First-principles data

We ran DFT (r2SCAN) on hexagonal Mn₅Si₃ [P6₃/mcm, #193] and found that its net magnetic moment is 1.8 μB per atom.

We ran DFT (r2SCAN) on a MgCoNi(011) slab [Amm2, #38] and found that its surface energy is 1.6 J/m².

When Mg₈ZnN₆ [Fmmm, #69] is calculated with the RPA on the volume (on r²SCAN's orbitals), the volume by the RPA is 16.48 Å³ per atom.

When the (11-1) surface of MgTeO4 [P2/c] is calculated with DFT (r2SCAN), the surface energy is 1.0 J/m².

We ran DFT (r2SCAN) on Sr3(BO3)P [P63/mmc] and found that its net magnetic moment is 0.0 μB per atom.

When a ThCo₂H₆(101̄1) slab [P6/mmm, #191] is calculated with DFT (r2SCAN), the surface energy is 1.1 J/m².

When TaTe₄ [P4/mcc, #124] is calculated with r²SCAN+rVV10, the net magnetic moment is 0.0 μB per atom.

When KNa₂ScI₆ [R3, #146] is calculated with r²SCAN+rVV10, the net magnetic moment is 0.0 μB per atom.

We ran HSE06+D3 on CuCr₂O₄ [I4₁/amd, #141] and found that its volume is 10 Å³ per atom. Measurements on it find a volume of 10.13 Å³/atom (295 K, diffraction).

We ran DFT (r2SCAN) on NaHgPO₄ [Cmcm, #63] and found that its volume is 13 Å³ per atom.

We ran hybrid DFT (HSE06) on AlAsO₄ [I4̄, #82] and found that its calculated least direct gap is 6.69 eV.

We ran PBEsol+DMFT at 600 K with a fixed double counting, paramagnetic on HfMnAl [Amm2] and found that its paramagnet's gap by DMFT is 0.0 eV, its largest instantaneous local moment along one axis by DMFT is 2.79 μB and its lasting local moment by DMFT is 2.17 μB.

We ran DFT (r2SCAN) on Na₆CoBr₈ [Fm3̄m, #225] and found that its largest atomic moment is 2.62 μB, its magnetisation is 0.00 T and its lead of parallel spins over the best other order is -1 meV per magnetic atom.

We ran DFT (r2SCAN) on a Sc₄AgAl₃(112) slab [Pmmm, #47] and found that its work function is 3.8 eV.

When PrUN₂ [R3̄m, #166] is calculated with DFT (r2SCAN), the volume is 16 Å³ per atom.

We ran derived from the RPA on the spins' coupling (on r²SCAN+U's orbitals) on BaCaFe₄O₇ [Cc, #9] and found that its lead of the best antiparallel order over parallel spins by the RPA is 133 meV per magnetic atom.

We ran DFT (r2SCAN) on a Ca₂Pd₃Cu(0001) slab [R3̄m, #166] and found that its work function is 2.8 eV.

We ran diffusion Monte Carlo on cohesion (with LDA's fixed nodes) on SrMg₂Sb₂ [P3̄m1, #164] and found that its cohesive energy by diffusion Monte Carlo is 2.92 eV per atom.

We ran DFT (r2SCAN) on a CuAl2-type Ta₂Ni(321) slab (without spin polarization) and found that its surface energy is 3.0 J/m².

When TlMnF₆ [P1̄, #2] is calculated with DFT (HSE06), the band gap of the HSE06 run from which G0W0 starts is 3.24 eV.

We ran DFT (r2SCAN) on Sc₄FeAl₃ [P4/mmm, #123] and found that its formation energy is -0.4 eV per atom.

We ran DFT (r2SCAN) on PrMn₂Si₂B [P4/mmm, #123] and found that its bulk modulus is 116 GPa.

When the (010) surface of GaAsS3 [Cmc21] is calculated with r²SCAN+rVV10, the surface energy is 0.1 J/m².

When Th3Si4 [Immm] is calculated with DFT (r2SCAN), the formation energy is -0.7 eV per atom.